Ba3Al2P4 (space group Pnma), at 300 K
functional: r²SCAN+rVV10
lattice thermal conductivity (a): 1.6 W/(m K)
lattice thermal conductivity (b): 2.2 W/(m K)
lattice thermal conductivity (c): 1.8 W/(m K)

monoclinic Al₂K₃As₃ (space group #11)
functional: r²SCAN+rVV10
energy of formation: -0.72 eV/atom

CaSn4Te5 (space group Immm), electrons
functional: HSE06+SOC
highest power factor over relaxation time (300 K): 13 ×10¹⁰ W/(m K² s)
highest power factor over relaxation time (600 K): 47 ×10¹⁰ W/(m K² s)
highest power factor over relaxation time (900 K): 95 ×10¹⁰ W/(m K² s)

orthorhombic TiOCl (space group #59)
functional: r²SCAN+U+rVV10
theoretical band gap: 1.39 eV
observed: band gap 2.0 eV (orthorhombic FeOCl type, optical spectroscopy)